Crystal  Symmetry  System  expt.  Theory  Remark  Highest Γ-point phonon frequency [cm⁻¹]
YCuZn4  R3m, No. 160  -  -  HSE  without LO-TO splitting  241
TaRu5Si4  P4/mmm  at 8 GPa  -  PET-MAD-S 1.6 (machine-learned potential)  without LO-TO splitting  455
Zr3Cu2  I4/mmm, No. 139  -  -  PET-OMat-S (machine-learned potential)  without LO-TO splitting  209
Ge2TiF8  C2/m, No. 12  -  -  rVV10  without LO-TO splitting  576
Ga3TeSe2  Cm, No. 8  +1% biaxial strain parallel to (001), zero out-of-plane strain  -  r2SCAN+D3(BJ)  without LO-TO splitting  299
Ir3In  Pm-3m  on the lattice of Pt3In  -  r²SCAN  without LO-TO splitting  179
NiAlF6  C2/m  on the lattice of PtAlF6  -  r2SCAN+rVV10  without LO-TO splitting  585
FeNi2Te4  C2/m, No. 12  -  -  r²SCAN  without LO-TO splitting  209
Sc4Al3  P6/mmm, No. 191  -  -  PET-OMat-S (machine-learned potential)  without LO-TO splitting  373
Ga  Cmcm, No. 63  under 6 GPa  Ga (Cmce) at ambient pressure: highest zone-centre phonon = 246 cm⁻¹ (Raman scattering)  r²SCAN  without LO-TO splitting  220
AgSr2LaSe4  P2/m, No. 10  fixed NaSr2LaSe4 cell  -  GGA-PBEsol  without LO-TO splitting  169
CrBiO4  C2/c, No. 15  -  -  r²SCAN  without LO-TO splitting  793
WMoRhCu  Pmmm  -  -  r²SCAN  without LO-TO splitting  234
rock-salt SnTe  Fm-3m  -2.25% uniaxial strain along [001], other dimensions held  unstrained SnTe (rock salt, Fm-3m): zone-centre TO phonon = 3.2 meV (4 K)  PET-MAD-S 1.6 (machine-learned potential)  without LO-TO splitting  46
Mo3Ir  Pm-3n  -  -  GGA-PBEsol  without LO-TO splitting  286
TlTeH  P-1, No. 2  (100) in-plane biaxial strain of +1.6%  -  LDA  without LO-TO splitting  4210
Zr2MoAu  Fm-3m, No. 225  (001) in-plane biaxial strain of +2%  -  HSE  without LO-TO splitting  203
Zn2SiGeSe6  R3, No. 146  +1.5% [0001] uniaxial strain, lateral dimensions fixed  -  HSE06+D3(BJ)  without LO-TO splitting  382
V2MoAu  P4/mmm, No. 123  -  -  HSE  without LO-TO splitting  295
Mo2SSe2Te  P3m1, No. 156  fixed Sn2SSe2Te cell  -  r2SCAN+rVV10  without LO-TO splitting  230
Na2PH  I4mm  -  -  PET-OMAD-S (machine-learned potential)  without LO-TO splitting  2166
Ag2LaInSi  I4mm, No. 107  -  -  PET-OMat-S (machine-learned potential)  without LO-TO splitting  286
TaNbMoNi  F-43m  -  -  GGA-PBEsol  without LO-TO splitting  226
PdNi2Al  P4/mmm, No. 123  -1.5% [001] uniaxial strain  -  EAM (force field)  without LO-TO splitting  301
TaNbCo3Ag  R3m, No. 160  -  -  r²SCAN  without LO-TO splitting  377
PbSiGe6  I-4, No. 82  (001) in-plane biaxial strain of +2%  -  PET-OMAD-S (machine-learned potential)  without LO-TO splitting  338
AgHI2  I4/mcm, No. 140  -  -  r2SCAN+D4  without LO-TO splitting  744
tetragonal scheelite BiVO4  I41/a, No. 88  -1% [001] uniaxial strain  unstrained BiVO4 (monoclinic scheelite (clinobisvanite), C2/c): highest zone-centre phonon = 826 cm⁻¹ (powder, Raman spectroscopy)  r2SCAN+D3(BJ)  without LO-TO splitting  829
ordered Cd0.6Hg0.4Se  R3m, No. 160  +1% biaxial strain parallel to (10-10), zero out-of-plane strain  -  GGA-PBEsol  without LO-TO splitting  183
CsHS  P21/m, No. 11  -  -  GGA-PBEsol  without LO-TO splitting  2571
NaCuSe  P-6m2, No. 187  -  -  vdW-DF  without LO-TO splitting  188
CuAlSe2  P42/m, No. 84  (001) in-plane biaxial strain of +1.5%  -  r²SCAN  without LO-TO splitting  435